Computed values

HgO (#76) / r2SCAN+D4 / density 10.55 g/cm³ / energy above competing phases 63 meV/atom [measured: HgO (Pnma): density = 11.14 g/cm³ (293 K, red form)]
Cd₂AsI (#26) / HSE06+D3 / calculated least direct gap 1.78 eV / calculated band gap with spin-orbit coupling 1.64 eV / density 5.57 g/cm³ / energy above competing phases 25 meV/atom
Na₂CdBr₄ (#55) / r2SCAN+rVV10 / shear modulus 11 GPa / Young's modulus 28 GPa
Mg₂AsI₆Br (#12) / r2SCAN with independent particles and HSE06's gap, where absorption reaches 1 per μm / photon energy at which absorption reaches 1 per μm 3.23 eV
(NO)(BF4) (Pnma) / HSE06+D3 / formation energy -1.99 eV/atom
NaCa₂SbO (#123) / HSE06 / least vertical distance from the electrons' band to the next, near its edge, in HSE06, up to 5 eV 1.32 eV / mean mass of the heavier carrier in HSE06 0.26 mₑ
SrCaSn₂O₆ (#59) / r2SCAN with the gap of HSE06, with independent particles / highest principal long-wave refractive index 1.95 / energy of the single oscillator that stands for its dispersion 10.0 eV
SmFeO₃ (#161) / r2SCAN+U / bulk modulus 152 GPa [measured: SmFeO3 (orthorhombic perovskite, Pnma): bulk modulus = 183 GPa (powder, synchrotron XRD in diamond anvil cell)]
RuPt (P4/nmm) / r2SCAN / formation energy -0.04 eV/atom
Tl₃Al₅As₈ (#81) / HSE06 / calculated band gap 1.20 eV
GaAlP2 (P3m1) / r2SCAN / formation energy -0.62 eV/atom
SbAsTe₂S (#160) / rev-vdW-DF2 / magnetic moment 0.00 μB/atom
Li₅Sc₄NbRh₄CdSn₅ (#8) / r2SCANh / formation energy -0.75 eV/atom
SnGeTeSe (#11) / r2SCAN+rVV10 / calculated band gap 0.39 eV
SrBi₃ (#221) / r2SCAN+rVV10 / density 9.38 g/cm³ / energy above competing phases 35 meV/atom / cohesive energy 2.91 eV/atom / states at Fermi level 0.42 per eV per atom
cubic BaSnO3 (Pm-3m) / derived from HSE06 and from r2SCAN's bands fitted to HSE06's (with spin-orbit coupling) / calculated band gap with spin-orbit coupling 2.60 eV [measured: band gap = 2.99 eV (cubic perovskite, single crystal, 297 K, indirect, optical transmission)]
gamma-Nb4N3 (I4/mmm) / anisotropic Eliashberg theory in r2SCAN / superconducting temperature by anisotropic Eliashberg theory in r2SCAN, with any correction for spin-orbit coupling 14.7 K
Cu₅Sc₃Se₇ (#143) / HSE06 / calculated least direct gap 1.85 eV
TiFeSb (F-43m), (210) surface / r2SCAN / work function 3.90 eV
NiCuAl₃ (#63) / r2SCAN / magnetic moment 0.00 μB/atom
AlN, temperature: 300 / HSE06 / lattice thermal conductivity along c at 300 K by the Boltzmann equation in HSE06 311.59 W/(m K) [measured: thermal conductivity = 170 W/(m K) (packaging material)]
SrZrN₂ (#166), temperature: 300, bands: hse06, carriers: electrons, doping: 19 / r2SCAN's bands fitted to HSE06's (with spin-orbit coupling) / band gap of the bands used, in HSE06 with spin-orbit coupling 1.13 eV
Ta₂PbC (#194) / r2SCAN / magnetic moment 0.00 μB/atom
Ti₂PoO₆ (001) surface (#12) / r2SCAN / surface energy 0.89 J/m2